DFT results

formula	space group	system	theory	remark	theoretical band gap [eV]	measured
MgGa₂SiO₆	R3	-	HSE06	-	5.59	-
WSnO₄	Pnna	-	HSE06	-	2.17	band gap 1.7 eV (α, approximate)
6H-ZnS	P63mc	-3% uniaxial strain along [11-20]	MN12-SX	doubtful: the result may owe much to the strain of another method's geometry	3.02	unstrained ZnS (6H, P63mc): band gap 3.84 eV
Sr₄Ga₆O₁₂S	I-43m	-	SCAN+rVV10	-	2.93	-
Bi6O8S	R-3	at 7.5 GPa	PBEsol	-	1.62	-
rhodium metal	Fm-3m	+2% biaxial strain parallel to (110)	HISS	-	0.00	unstrained Rh (Fm-3m): band gap 0 eV (a metal, no gap)
Tl2YBiS4	P-1	-	HSE06	-	0.00	-
rock-salt InN	Fm-3m	at 1 GPa	HSE06	-	1.14	InN (wurtzite, P63mc) at ambient pressure: band gap 0.7 eV (298 K, approximate)
ZrCu₂Pb	P6₃/mmc	-	OFR2	-	0.00	-
Ag₄Al	R-3m	-	BEEF-vdW	-	0.00	-
C₃H₉ISn	P2₁/m	at a pressure of 4.5 GPa	DD-r²SCANH	doubtful: the cells may differ in a second way, such as a distortion that only some of them made, so their differences needn't come from the stated change	5.25	-
MgPb₃Sn₂S₆	P3m1	cell parameters taken from MgPb₃Sn₂Se₆	PBE0	-	1.94	-
FeO₄	C2/c	at a pressure of 1.5 GPa	LDA	-	0.60	-
C26H8Br2F14N2O4	P-1	at 1 GPa	PBE0	-	3.23	-
zinc-blende magnesium telluride	-	at a pressure of 3 GPa	B3PW91	-	3.90	MgTe (F-43m) at ambient pressure: band gap 3.6 eV
FeTe₃	P2₁/m	-	WC	-	0.00	-